Simulation summary

LaZnPS (space group R-3m, No. 166)
functional: r2SCAN
formation energy per atom: -1.38 eV/atom

orthorhombic inverse perovskite Ca3SiO (space group Pnma, No. 62)
functional: BLYP
remark: doubtful: it includes the strain energy of another functional's geometry
formation energy per atom: -1.68 eV/atom

RbSnCl3 (space group P2_1/m, No. 11)
functional: HSE06
formation energy per atom: -1.50 eV/atom

HfPdGa2 (space group Pnma, No. 62)
functional: SCAN+rVV10
remark: doubtful: it includes the strain energy of another functional's geometry
formation energy per atom: -0.70 eV/atom

Ge3Si (space group P21/m)
functional: r2SCAN+rVV10
remark: doubtful: it includes the strain energy of another functional's geometry
formation energy per atom: 0.02 eV/atom

Sc2InS (space group R3m, No. 160)
functional: r2SCAN+SOC
formation energy per atom: -1.31 eV/atom

Sc5MnCu4 (space group P4/mmm, No. 123)
functional: MACE-MPA-0 (machine-learned potential)
formation energy per atom: -0.21 eV/atom

CdGaSbSe (space group R3m, No. 160)
functional: r2SCAN
formation energy per atom: -0.48 eV/atom

La3FeAu (space group C2/m, No. 12)
functional: r2SCAN
formation energy per atom: -0.27 eV/atom

Nb3W3Al2 (space group R32, No. 155)
functional: SCAN
remark: doubtful: it includes the strain energy of another functional's geometry
formation energy per atom: -0.12 eV/atom

V4In2CN (space group P-3m1, No. 164)
functional: MACE-MPA-0 (machine-learned potential)
formation energy per atom: -0.50 eV/atom

Ag2CdSnS2Se2 (space group Fmm2)
functional: r2SCAN
formation energy per atom: -0.44 eV/atom

Fe2Co3PdPt (space group Cm, No. 8)
functional: PET-OMat-S (machine-learned potential)
formation energy per atom: -0.02 eV/atom

Rb2In2Se3S (space group Pm, No. 6)
functional: PBEsol
formation energy per atom: -0.84 eV/atom

Cd8S6TeSe (space group Pm, No. 6)
functional: PBEsol
formation energy per atom: -0.58 eV/atom

Zr4Ag3 (space group I4/mmm, No. 139)
functional: r2SCAN
formation energy per atom: -0.10 eV/atom

Ag5Sn (space group Cmmm, No. 65)
functional: PBEsol
formation energy per atom: -0.02 eV/atom

BaSr4Ca8 (space group C2/m)
functional: LDA
remark: doubtful: it includes the strain energy of another functional's geometry
formation energy per atom: 0.04 eV/atom

Pb8Sn2Se6TeS3 (space group Pm)
functional: SOGGA
formation energy per atom: -0.47 eV/atom

YLuAu6 (space group Pmm2, No. 25)
functional: AM05
remark: doubtful: it includes the strain energy of another functional's geometry
formation energy per atom: -0.69 eV/atom

Nb5Ga3 (space group I4/mcm, No. 140)
functional: BEEF-vdW
remark: doubtful: it includes the strain energy of another functional's geometry
formation energy per atom: -0.32 eV/atom
observed: formation enthalpy = -212 kJ/mol (powder, high-temperature direct synthesis calorimetry)

Pb4S2TeSe, nanosheet
functional: r2SCAN
formation energy per atom: -0.51 eV/atom

Ca2Hg2Zn3S7 (space group Cm, No. 8)
functional: r2SCAN
formation energy per atom: -1.05 eV/atom

In5As2P2Sb (space group P1, No. 1)
functional: PBEsol
formation energy per atom: -0.18 eV/atom

CePd2Al2In6 (space group C2/m, No. 12)
functional: r2SCAN
formation energy per atom: -0.44 eV/atom

Sc5SiTe4 (space group I4/m)
functional: PBEsol
formation energy per atom: -1.14 eV/atom

Nb7WCo16 (space group P-43m, No. 215)
functional: r2SCAN+rVV10
remark: doubtful: it includes the strain energy of another functional's geometry
formation energy per atom: 0.02 eV/atom

InGaAlN3 (space group Cc, No. 9)
functional: PBEsol
formation energy per atom: -0.68 eV/atom

Hf2Ti3Si4 (space group P2_1/c, No. 14)
functional: AM05
remark: doubtful: it includes the strain energy of another functional's geometry
formation energy per atom: -0.97 eV/atom

Na2AgAuPb2Se4 (space group P-1, No. 2)
functional: WC
remark: doubtful: it includes the strain energy of another functional's geometry
formation energy per atom: -0.50 eV/atom

Cs2SrMgBr6 (space group Fm-3m, No. 225)
functional: N12
remark: doubtful: it includes the strain energy of another functional's geometry
formation energy per atom: -1.74 eV/atom

MgZn3O4 (space group Cmcm, No. 63)
functional: vdW-DF2
remark: doubtful: it includes the strain energy of another functional's geometry
formation energy per atom: -2.01 eV/atom